Crystal, Space group, System, Method, Remark, Result, expt.
ordered W0.5Mo0.5Se2, No. 187, -, DFT-LDA, -, atomic volume 19.4 A^3/atom, -
HfVSe2Te2, -, two-dimensional (2D) nanosheet, GGA-PBEsol, doubtful, work function φ 5.20 eV, -
Sn3Si7, R3m, +3% uniaxial strain along [11-20], GGA-PBEsol, -, cell parameter a 4.073 angstrom; c 49.79 angstrom; density 3.773 g/cm³; mean distance to the closest neighbouring atom 2.415 angstrom; minimum first-shell distance around Sn 2.541 angstrom; d_max from Sn to its first coordination shell 2.811 angstrom, -
RuCoNi, P3m1, +1% biaxial strain in the (0001) plane, GGA-PBEsol, doubtful, net magnetic moment μ 0.56 μB/atom, -
TiTaCN, No. 160, -, GGA-PBEsol, -, density 10.37 g/cm³; mean distance to the closest neighbouring atom 2.149 angstrom; cell parameter a 3.065 angstrom; c 15.05 angstrom; average distance from the Ta site to its 6 nearest neighbors 2.184 angstrom, -
HfZr2SiO8, No. 82, at 10 GPa, GGA-PBE, -, calculated band gap 4.24 eV, -
ordered TiTa0.5Nb0.5Si4, No. 8, +1% uniaxial strain along [001], optB88-vdW, -, average DOS within approximately ±0.4 eV of the Fermi level 0.401 states/eV per atom, -
ThCdSe3, No. 63, -, SevenNet-l3i5 (machine-learned potential), without LO-TO splitting, highest optical phonon frequency at Γ 207 cm⁻¹, -
ordered In0.2Ga0.8P0.8Sb0.2, No. 160, +1% uniaxial strain along [0001], r²SCAN, doubtful: the gap is so narrow that the bands may be crossed or inverted, calculated minimum direct band gap 0.015 eV, -
Lu2Ni3Si5, No. 72, -, GGA-PBE, -, cell parameter a 9.586 angstrom; lattice parameter b 10.96 angstrom; c 5.573 angstrom, "a = 9.604, b = 11.014, c = 5.512 Å (powder, X-ray diffraction, on the paper's own axes)"
TaMoSSe3, No. 156, +1% biaxial strain in the (0001) plane, PBE+D3(BJ), -, average DOS within approximately ±0.2 eV of the Fermi level 0.444 states/eV per atom; energy difference ΔE with respect to the unstrained lattice 2.594 meV per atom; mean in-plane stress σ∥ (positive = tensile) 2.193 GPa, -
Gd2PtB10, Pbam, -, PBE+U, -, net magnetic moment μ 0.00 μB/atom, -
GeSi2N4, No. 11, -, GGA-PBEsol, -, calculated minimum direct band gap 3.775 eV, -
HgBr, No. 225, -, rev-vdW-DF2, -, average DOS within approximately ±0.2 eV of the Fermi level 0.590 states/eV per atom; average band velocity magnitude at EF 6.240 10⁵ m/s; relative energy E_rel (reference: I4/mmm structure) 222.0 meV per atom, -
PtNi3Si4, No. 6, "+1% biaxial strain in the (001) plane, other dimensions held", DFT-LDA, -, calculated band gap 0.00 eV, -
ordered Si3.5Ge1.5C2, No. 160, -, rev-vdW-DF2, -, cell parameter a 3.048 angstrom; c 74.94 angstrom; density 3.821 g/cm³; mean distance to the closest neighbouring atom 2.090 angstrom; minimum first-shell distance around Si 1.849 angstrom; d_max from Si to its first coordination shell 2.767 angstrom, -